HfMoS$_3$Te (space group P3m1, no. 156), pressurized to 1 GPa by r2SCAN+D3(BJ) => relative volume change -2.417 %
MnCr$_2$S$_4$ (space group P$\bar{1}$, no. 2) by HSE12 => magnetization M 0.0 μ_B/atom [lab value: MnCr2S4 (Fd-3m): saturation moment per atom = 0.1757 μB (single crystal, 1.8 K, SQUID magnetometry)]
shandite-type Rh$_3$In$_2$S$_2$ by PET-OMAD-S (machine-learned potential) => volume 17 Å³ per atom
Tl$_2$GeS (space group I$\bar{4}$2d, no. 122) by LDA => lowest zone-center optical phonon frequency (negative if imaginary) 26.73 cm⁻¹
Cd$_5$Se$_4$Te (space group R$\bar{3}$m, no. 166) by PET-MAD-S 1.6 (machine-learned potential) => Hill-averaged shear modulus G$_H$ 28.77 GPa, Young's modulus (Voigt–Reuss–Hill average) 74.52 GPa, C$_{11}$ 96.52 GPa, C$_{12}$ 40.68 GPa, C$_{13}$ 43.65 GPa, C$_{33}$ 96.73 GPa
SrCd$_5$O$_6$ (space group C2/m, no. 12) by MACE-MPA-0+D3(BJ) (machine-learned potential) => Hill-averaged shear modulus G$_H$ 43.39 GPa, Young's modulus (Voigt–Reuss–Hill average) 115.6 GPa, frequency of the highest optical mode at Γ in the computed cell 443.8 cm⁻¹, ν$_H$ 0.332, polycrystalline longitudinal sound velocity 4.807 km/s, v$_t$ (polycrystal) 2.409 km/s
MgCdSe$_2$ (space group P1, no. 1) by r2SCAN => formation enthalpy -1.1 eV per atom
CdAlSiN$_3$ (space group P2$_1$, no. 4), +3% equibiaxial strain in (100) by SevenNet-0 (machine-learned potential) (remark: without LO-TO splitting) => highest phonon wavenumber at q = 0 (without LO–TO splitting) 819 cm⁻¹
RbNaZn$_2$Sb$_2$ (space group P$\bar{3}$m1, no. 164) by HSE06 => volume 30 Å³ per atom
Cs$_2$ZrBr$_3$Cl$_3$ (space group P1, no. 1) by PBEsol => average electron effective mass 1.88 m0
Ba$_2$CaF$_6$ (space group Immm, no. 71) by PBEsol => bulk modulus K 67 GPa
Cu$_5$Al$_3$ (space group Cmmm, no. 65) by LDA => volume 12 Å³ per atom